{"compound": "BiGaSe2Te", "space_group": "#160", "method": "DFT (LDA)", "formation energy [eV per atom]": -0.27}
{"compound": "1T-cobalt ditelluride", "method": "MACE-MPA-0 (machine-learned potential)", "remark": "doubtful: it includes the strain energy of another functional's geometry", "formation energy [eV per atom]": -0.22, "measured": "CoTe2 (Pnnm): formation enthalpy = -19.5 kcal/mol (measured at 603-723 K, corrected to 298 K with estimated heat capacity change, emf cell)"}
{"compound": "lithium orthogermanate (Li4GeO4)", "space_group": "#63", "method": "DFT-PBE", "remark": "doubtful: it includes the strain energy of another functional's geometry", "formation energy [eV per atom]": -1.95}
{"compound": "platinum monogermanide (PtGe)", "space_group": "#216", "method": "vdW-DF-cx", "formation energy [eV per atom]": 0.02, "measured": "PtGe (Pnma): formation enthalpy = -91 kJ/mol, or -0.47 eV per atom (by direct synthesis calorimetry)"}
{"compound": "SnGe3Se4", "space_group": "#65", "method": "DFT-r2SCAN", "remark": "doubtful: it includes the strain energy of another functional's geometry", "formation energy [eV per atom]": -0.20}
{"compound": "BaSrPt2O6", "space_group": "P-6m2", "method": "LAK", "remark": "doubtful: it includes the strain energy of another functional's geometry", "formation energy [eV per atom]": -1.72}
{"compound": "BaAg2O2", "space_group": "#164", "method": "DFT-r2SCAN", "formation energy [eV per atom]": -1.09}
{"compound": "ZnScAlO4", "space_group": "#74", "method": "DFT-PBEsol", "formation energy [eV per atom]": -2.79}
{"compound": "NaLiNi6Ge4", "space_group": "Immm", "method": "DFT-PBE", "formation energy [eV per atom]": -0.26}
{"compound": "ZrSnO4", "space_group": "#115", "method": "DFT-PBEsol", "formation energy [eV per atom]": -2.58}
{"compound": "Pd4GeSn", "space_group": "#187", "method": "DFT-r2SCAN", "formation energy [eV per atom]": -0.42}
{"compound": "Li3Cr3SiO8", "space_group": "#3", "method": "PBE+U", "formation energy [eV per atom]": -2.54}